Calculated properties

Zn₄Pt₄La₃ (C2/m), neutral lanthanum self-interstitial, 33-atom cell, μi = μi(pure element) by DFT-HSE06 (remark: doubtful: it includes the strain energy of another functional's geometry) -> formation energy 1.87 eV
PrNiGe2 (Cmcm) by DFT-r2SCAN -> magnetic moment 0.56 μB/atom [experiment: saturation moment per atom = 0.6375 μB (along b, 5 K, SQUID magnetometry at 5 T along the easy b axis)]
Ir3SeSTe4 (Cm) by DFT-HSE06 -> computed band gap 0.00 eV
SnIrLa (P31m), zinc incorporated on the tin sublattice, substitution level 1/9 by DFT-r2SCAN -> density of states within about 0.4 eV of the Fermi level 0.579 states/eV per atom
FeNbF6 (Fm-3m), neutral Fe-on-Nb antisite, 32-atom cell by DFT-PBEsol -> density of states within about 0.4 eV of the Fermi level 0.528 states/eV per atom, spin polarisation near the Fermi level -95.47 %, net spin moment of the cell 19 μB, largest spin moment on one atom 3.863 μB
β-selenium dioxide, hydrogen incorporated on the oxygen sublattice (site 3 of 3), substitution level 1/16 by HISS (remark: doubtful) -> computed widest gap near the Fermi level 2.182 eV
LaLuO₂Bi₂S₄ (Imma) by r²SCAN+D3(BJ) -> formation energy -1.98 eV/atom
SnInY (P3m1) by MACE-MPA-0 (machine-learned potential) -> bulk modulus 56 GPa
Ga₂In₃P₃Sb₂(010) (Cm), 6.3-Å-thick slab by DFT-HSE06 -> surface energy 0.57 J/m2
BaSrZrTiO6 (F-43m) by DFT-PBEsol -> electron effective mass 0.58 m_e
AgCaF₄ (C2/c) by PBEsol+SOC -> computed widest gap near the Fermi level 3.389 eV, computed gap between filled and empty levels 0.000 eV
Ni₂PdCo (P3m1) by EAM (force field) -> bulk modulus 152 GPa
Al₃Zn (P4/mmm) by DFT-PBEsol -> volume 15.7 Å³/atom
PdPtGe₄ (R3̄m), neutral vacant germanium site (next to 1 Pd and 3 Pt), 24-atom cell, μi = μi(pure element) by BEEF-vdW (remark: doubtful: it includes the strain energy of another functional's geometry) -> formation energy 0.08 eV
CuAu₅Mg₄ (P4/mmm), cadmium incorporated on the magnesium sublattice (8-fold site), substitution level 1/16 by r²SCAN+SOC -> density of states within about 0.4 eV of the Fermi level 0.265 states/eV per atom
Co₂Fe(101̄0) (P3̄m1), 10.2-Å-thick slab by DFT-r2SCAN -> surface energy 2.70 J/m2
Pd₅ZrSc₄(101) (P4/mmm), 9.5-Å-thick slab by r²SCAN+SOC -> density of states within about 0.2 eV of the Fermi level 0.733 states/eV per atom
ZrNi8 (I4/mmm) by SevenNet-0 (machine-learned potential) -> elastic constant C44 85.41 GPa, highest zone-centre vibration of the computed cell 266.3 cm⁻¹, Poisson's ratio (Hill average) 0.343, longitudinal speed of sound in a polycrystal 5.407 km/s, transverse speed of sound in a polycrystal 2.643 km/s, elastic Debye temperature 389.0 K
BeSe₈ (P1), near configuration by HSE12s (remark: doubtful: it includes the strain energy of another functional's geometry) -> interaction energy of the pair (negative for attraction) -1.347 eV
LaMgNO (Pmc2₁) by PBEsol+D3 -> computed widest gap near the Fermi level 0.950 eV, computed gap between filled and empty levels 0.950 eV
AgS₂ (Fmmm), mercury incorporated on the silver sublattice, substitution level 1/10 by SevenNet-l3i5 (machine-learned potential) (remark: doubtful: it includes the strain energy of another functional's geometry) -> substitution energy 0.11 eV
VNbF₆ (Fm3̄m) by DFT (LDA) (remark: not the ground state) -> density of states within about 0.4 eV of the Fermi level 0.709 states/eV per atom, spin polarisation near the Fermi level -24.54 %, largest spin moment on one atom 2.158 μB
PtRh₂Fe(100) (I4̄m2), 7.6-Å-thick slab by DFT-r2SCAN -> density of states within about 0.2 eV of the Fermi level 1.069 states/eV per atom, spin polarisation near the Fermi level -5.79 %, largest spin moment on one atom 3.418 μB
Pt₃Rh(100) (I4/mmm), 3.9-Å-thick slab by DFT-r2SCAN -> surface energy 2.18 J/m2